| crystal | symmetry | system | method | remark | calculated band gap [eV] | observed |
|---|---|---|---|---|---|---|
| HfV2Rh9 | P-3m1 | +0.8% isotropic strain within the (0001) plane | r²SCAN | - | 0.00 | - |
| cubic TiS2 | - | - | rSCAN | - | 0.00 | TiS2 (C6 (CdI2 type), P-3m1): optical gap 0.7 eV (298 K, near-stoichiometric, slightly Ti-rich) |
| Ga2PbBr6 | R3 | -1.5% biaxial strain in the (0001) plane | r²SCANh | - | 3.56 | - |
| Ir2MnGa | P4/mmm | using the Ir2ZnGa cell parameters | PBEsol+DMFT | - | 0.00 | - |
| NbAuIn2 | P4/mmm | - | LDA | - | 0.00 | - |
| ordered Ga0.6Al0.4P0.4Sb0.6 | R3m | -0.5% isotropic strain within the (0001) plane | HSE | - | 0.91 | - |
| GaS | R-3m | uniaxial [0001] strain of -1% | HSE06+D3(BJ) | - | 2.34 | GaS (3-layer polytype, R-3m): band gap 2.55 eV (film, room-temperature photoluminescence) |
| LaTiNi2 | Amm2 | - | PBEsol+DMFT | - | 0.00 | - |
| Cd2ZnSe3 | Imm2 | - | HSE | - | 1.69 | Cd2ZnSe3 (alloy, P63mc): band gap 1.99 eV (295 K, photoluminescence) |
| Mo2Pt2Se7Te | P3m1 | - | LDA | - | 0.00 | - |
| Pd9Al2Sn | P-3m1 | - | r²SCAN | - | 0.00 | - |
| Ca3Hf2ZrBi6 | C2/m | - | r²SCAN+SOC | - | 0.00 | - |
| ordered Sr0.25Ba0.75S | R-3m | using the SrPb3S4 cell parameters | LAK | - | 2.60 | - |
| ordered LiCl0.5Br0.5 | P-4m2 | at 0.5 GPa | HSE | - | 6.37 | - |
| Cu2TlAlSe2S2 | P1 | - | HSEsol | - | 1.08 | - |
| Hf2Mo2CN2 | Imm2 | - | HISS | - | 0.00 | - |
| SnSSe | I212121 | on the lattice of GeSSe | r²SCAN | - | 1.85 | SnSSe (alloy, P-3m1): band gap 1.59 eV (nanostructure, diffuse reflectance) |
| ZrPt2S2Se4 | C2/m | using the ZrSn2S2Se4 cell parameters | HSE | - | 1.32 | - |
| RbBaHgBi | F-43m | - | HSEsol | - | 1.01 | - |
| Rb2CdF2Cl2 | I4/mmm | at 3 GPa | DD-RSH-CAM+SOC | - | 8.09 | - |
| CdHgZnSe3 | Cc | - | PBEsol+D3(BJ) | doubtful: the gap is so narrow that the bands may be crossed or inverted | 0.08 | - |
| AlNbO4 | I-4m2 | -1% isotropic strain within the (001) plane | M08-HX | - | 6.15 | - |
| MgPb2SnSe4 | C2/m | at 3 GPa | GLLB-SC | - | 0.61 | - |
| PbCd2SeS2 | Cm | - | rev-vdW-DF2 | - | 1.69 | - |
| Ca3SSe2 | Immm | - | r²SCAN-L | - | 2.40 | - |
| Hf2MnNi | Immm | - | PBEsol+DMFT | - | 0.00 | - |
| Y3Ni2Cu | P4/mmm | - | SCAN | - | 0.00 | - |
| CaSnO3 | R-3 | -1% isotropic strain within the (0001) plane | DD-RSH-CAM | - | 6.58 | unstrained CaSnO3 (R-3): band gap 4.4 eV (powder, optical absorption) |
| Ru2PtNi | Pmm2 | - | GGA-PBEsol | - | 0.00 | - |
| MgZnCuInS4 | I-4 | - | HSE | - | 2.25 | - |
| VPdGeSi | Pmn21 | using the HfPdGeSi cell parameters | r²SCAN | - | 0.00 | - |
| Ag2CdGeSeSTe2 | Cm | - | BLYP | - | 0.00 | - |